Calculated properties

monoclinic Ba2KI5 (No. 14) was studied in DFT-HSE06, where its computed E_gap equals 4.64 eV.
Within r2SCANh, PbIn31N32 (Pm-3m) is found to have a computed E_gap of 0.00 eV.
Within DFT-HSE06, rhombohedral potassium hexachlorocadmate (No. 167) is found to have a computed E_gap of 5.52 eV.
delafossite copper tantalum nitride was studied in DFT-HSE06, where its computed E_gap equals 1.52 eV. Experimentally, it has an optical gap of 1.5 eV (powder, diffuse reflectance).
Within DFT-HSE06, orthorhombic BaNO3Cl (No. 62) is found to have a computed E_gap of 4.82 eV.
Within DFT-r2SCAN, orthorhombic gadolinium oxyhydride (No. 62) is found to have a computed E_gap of 3.03 eV.
Within r2SCAN+rVV10, LuCoGa (Pnma) is found to have a computed E_gap of 0.00 eV.
Within DFT-r2SCAN, tetragonal InSr4O5 (No. 79) is found to have a computed E_gap of 0.00 eV.